Simulation summary

- Hf2ZrNbO8 in Amm2: SevenNet-l3i5 (machine-learned potential) shear modulus (VRH average) 43.74 GPa, Hill-averaged Young's modulus 120.7 GPa, Hill-averaged Poisson ratio 0.380, polycrystalline longitudinal elastic wave velocity vl 5.268 km/s, transverse elastic wave velocity in the polycrystal 2.320 km/s, Debye temperature ΘD from the average sound velocity 346.5 K
- tetragonal CoFeLi2P2 in P-4m2: PET-OMat-S (machine-learned potential) shear modulus (VRH average) 51.75 GPa, Hill-averaged Young's modulus 128.2 GPa, C11 191.1 GPa, C12 48.74 GPa, C13 40.74 GPa, C33 115.6 GPa
- GeHf2O6 in C2: MACE-MPA-0 (machine-learned potential) shear modulus (VRH average) 12.62 GPa, Hill-averaged Young's modulus 31.50 GPa, Hill-averaged Poisson ratio 0.247, polycrystalline longitudinal elastic wave velocity vl 2.822 km/s, transverse elastic wave velocity in the polycrystal 1.635 km/s, Debye temperature ΘD from the average sound velocity 197.3 K
- diamond-cubic tin: DFT (PBE) shear modulus (VRH average) 21.17 GPa, Hill-averaged Young's modulus 53.22 GPa, C11 56.71 GPa, C12 26.38 GPa, C44 26.48 GPa, Hill-averaged Poisson ratio 0.257; vs experiment: C11 69 GPa (inelastic neutron scattering), C12 29.3 GPa (semiconducting form), C44 36.2 GPa (semiconducting form); Sn (I41/amd): Poisson's ratio 0.34 (298 K); Sn (body-centred tetragonal, I41/amd): Young's modulus 55 GPa; Sn (tetragonal, I41/amd): shear modulus 20.38 GPa (polycrystal)
- trigonal ZnCd2S3 in P3m1, on the lattice of Cd2ZnSe3: DFT (PBE) shear modulus (VRH average) 18.72 GPa, Hill-averaged Young's modulus 46.09 GPa, C11 53.43 GPa, C12 18.04 GPa, C13 11.77 GPa
- hexagonal AlTi2N in P63/mmc: PET-OMat-S (machine-learned potential) shear modulus (VRH average) 107.9 GPa, Hill-averaged Young's modulus 259.2 GPa, C11 272.2 GPa, C12 63.54 GPa, C13 86.59 GPa, C33 287.0 GPa; vs experiment: shear modulus 120 GPa (speed of sound), Young's modulus 285 GPa (polycrystal, resonant ultrasound spectroscopy)
- tetragonal HfLaKO4 in P4/nmm: MACE-MPA-0 (machine-learned potential) shear modulus (VRH average) 39.10 GPa, Hill-averaged Young's modulus 100.4 GPa, C11 153.9 GPa, C12 22.07 GPa, C13 57.95 GPa, C33 114.6 GPa
- CuAu-ordered InGaSb2 in P-4m2: r2SCAN meta-GGA (remark: doubtful) shear modulus (VRH average) 25.18 GPa, Hill-averaged Young's modulus 63.56 GPa, C11 81.30 GPa, C12 20.55 GPa, C13 31.69 GPa, C33 69.80 GPa
- wurtzite ZnO in P63mc: PET-OMat-S (machine-learned potential) shear modulus (VRH average) 43.58 GPa, Hill-averaged Young's modulus 117.0 GPa, C11 180.7 GPa, C12 96.84 GPa, C13 89.96 GPa, C33 198.6 GPa; vs experiment: shear modulus 45.5 GPa (298 K, isotropic average from single-crystal elastic constants), Young's modulus 127 GPa, C11 209.7 GPa (single crystal), C12 121.1 GPa (single crystal), C13 105.1 GPa (single crystal), C33 209.5 GPa (300 K)
- monoclinic ordered Ge2.5Sn0.5N4 in Pm: PET-MAD-S 1.6 (machine-learned potential) shear modulus (VRH average) 67.48 GPa, Hill-averaged Young's modulus 177.3 GPa
- tetragonal Sn3PbBa2O9 in P4/mmm: SevenNet-0 (machine-learned potential) shear modulus (VRH average) 78.87 GPa, Hill-averaged Young's modulus 199.2 GPa, C11 250.8 GPa, C12 86.20 GPa, C13 83.42 GPa, C33 251.7 GPa
- monoclinic Al5Ni in C2/m: EAM (force field) shear modulus (VRH average) 42.44 GPa, Hill-averaged Young's modulus 111.5 GPa, Hill-averaged Poisson ratio 0.313, polycrystalline longitudinal elastic wave velocity vl 6.554 km/s, transverse elastic wave velocity in the polycrystal 3.418 km/s, Debye temperature ΘD from the average sound velocity 464.2 K